Simulation summary

rhombohedral RbO3Cl in No. 160 by DFT (PBEsol) => volume 17.3 Å³ per atom [observed: volume 17.51 Å³/atom (diffraction)]